1. hcp gold (space group P63/mmc, hexagonal): EAM (force field) arithmetic mean of the Voigt and Reuss shear moduli 24.66 GPa, E_Hill 70.49 GPa, energy relative to the face-centred cubic (fcc) structure 1.05 meV per atom, ν (Hill average) 0.429, polycrystalline P-wave velocity 3.210 km/s, aggregate shear-wave velocity VS 1.131 km/s; vs measured: Au (Fm-3m): Young's modulus = 79 GPa (annealed), Poisson's ratio = 0.44 (293 K), transverse speed of sound = 1200 m/s (293 K, hard-drawn); Au (fcc, Fm-3m): shear modulus = 28.5 GPa; Au (phase not stated): longitudinal speed of sound = 3.24 km/s (bulk (plate) velocity)
2. InGaAsSb (space group Pmm2, orthorhombic): PET-OMAD-S (machine-learned potential) arithmetic mean of the Voigt and Reuss shear moduli 24.55 GPa, E_Hill 63.27 GPa
3. HfZrCN (space group P3m1, trigonal): PET-OMAD-S (machine-learned potential) arithmetic mean of the Voigt and Reuss shear moduli 73.76 GPa, E_Hill 198.3 GPa, elastic constant C11 382.6 GPa, elastic constant C12 129.2 GPa, elastic constant C13 75.41 GPa, elastic constant C33 604.2 GPa
4. In2GaAlSb4 (space group Pmm2): DFT (LDA) arithmetic mean of the Voigt and Reuss shear moduli 25.85 GPa, E_Hill 66.34 GPa
5. ZrPtSi (space group F-43m, cubic): DFT (r2SCAN) arithmetic mean of the Voigt and Reuss shear moduli 69.54 GPa, E_Hill 183.1 GPa, elastic constant C11 241.4 GPa, elastic constant C12 128.3 GPa, elastic constant C44 79.85 GPa
6. Ga2SeS (space group P-3m1): PBE+D3(BJ) arithmetic mean of the Voigt and Reuss shear moduli 20.15 GPa, E_Hill 50.13 GPa, elastic constant C11 100.7 GPa, elastic constant C12 25.77 GPa, elastic constant C13 9.94 GPa
7. 8H-silicon carbide, initial space group P63mc: DFT (r2SCAN) arithmetic mean of the Voigt and Reuss shear moduli 204.4 GPa, E_Hill 471.8 GPa, elastic constant C11 523.8 GPa, elastic constant C12 109.6 GPa, elastic constant C13 50.26 GPa; vs measured: SiC (hexagonal, P63mc): Young's modulus = 448 GPa; SiC (phase not stated): shear modulus = 170 GPa (polycrystal, 298 K)
8. bcc strontium: PET-OMAD-S (machine-learned potential) arithmetic mean of the Voigt and Reuss shear moduli 8.05 GPa, E_Hill 19.63 GPa, elastic constant C11 15.67 GPa, elastic constant C12 9.59 GPa, elastic constant C44 15.09 GPa, ν (Hill average) 0.218; vs measured: Sr (Fm-3m): shear modulus = 6.03 GPa, Young's modulus = 15.6 GPa; Sr (fcc, Fm-3m): Poisson's ratio = 0.28 (polycrystal)
9. Ga2AlSb2As (space group P3m1, trigonal): PET-OMAD-S (machine-learned potential) arithmetic mean of the Voigt and Reuss shear moduli 28.98 GPa, E_Hill 73.67 GPa, elastic constant C11 97.58 GPa, elastic constant C12 34.16 GPa, elastic constant C13 28.14 GPa, elastic constant C33 106.3 GPa
10. TiC (space group F-43m), on the lattice of SnC: PET-OMat-S (machine-learned potential) arithmetic mean of the Voigt and Reuss shear moduli 43.06 GPa, E_Hill 106.3 GPa, elastic constant C11 119.5 GPa, elastic constant C12 40.39 GPa, elastic constant C44 45.56 GPa; vs measured: unstrained TiC (Fm-3m): shear modulus = 182 GPa (isotropic average of measured elastic constants); unstrained TiC (phase not stated): Young's modulus = 450 GPa (fibre, tensile modulus)
11. NaLaSn2O6 (space group Fm-3m, cubic), at 12 gigapascals: DFT (r2SCAN) arithmetic mean of the Voigt and Reuss shear moduli 111.0 GPa, E_Hill 286.6 GPa, elastic constant C11 434.6 GPa, elastic constant C12 126.5 GPa, elastic constant C44 88.87 GPa
12. TaRuRhAl (space group P4mm, tetragonal): PET-OMat-S (machine-learned potential) arithmetic mean of the Voigt and Reuss shear moduli 71.56 GPa, E_Hill 192.8 GPa, elastic constant C11 285.0 GPa, elastic constant C12 148.8 GPa, elastic constant C13 189.1 GPa, elastic constant C33 266.2 GPa